Simulation summary

NbMoN2 [P-6m2, no. 187] by LDA -> D(E) averaged from about 0.4 eV below to about 0.4 eV above EF 0.564 states/eV per atom
AgInI4 [P2/m, no. 10], isolated sheet, 1 layer thick by HSE06@PBE -> conduction band minimum below the vacuum level 4.66 eV
gamma-InSe [R3m] by rev-vdW-DF2 (remark: doubtful: it includes the strain energy of another functional's geometry) -> formation energy from the elements -0.49 eV/atom; vs lab value: formation enthalpy -118 kJ/mol (powder, 298 K, standard enthalpy from Barin's thermochemical tables)
tetragonal SrZrO3 [I4/mcm, no. 140] by SevenNet-0 (machine-learned potential) -> formation energy from the elements -3.26 eV/atom; vs lab value: SrZrO3 (Pnma): formation enthalpy -1767.3 kJ/mol, or -3.6634 eV/atom (298 K)
CaO, (001) film, about 14 Å thick, with Mg for the outermost Ca by RPBE -> IP 5.35 eV
ordered In0.75Ga0.25N [P3m1, no. 156], nitrogen-site carbon (C_N) (site 2 of 4), 25% C-doped by PBEsol -> calculated E_gap (HOMO-LUMO) 0.000 eV
GeSi2N4 [Pm], neutral Ge-on-Si antisite (site 2 of 4), 28-atom cell, from the pure elements by PBEsol -> ΔEf 2.33 eV
L12 Fe3Pt, (111) surface, 8.5-Å-thick slab by PBEsol -> surface energy σ 2.24 J/m2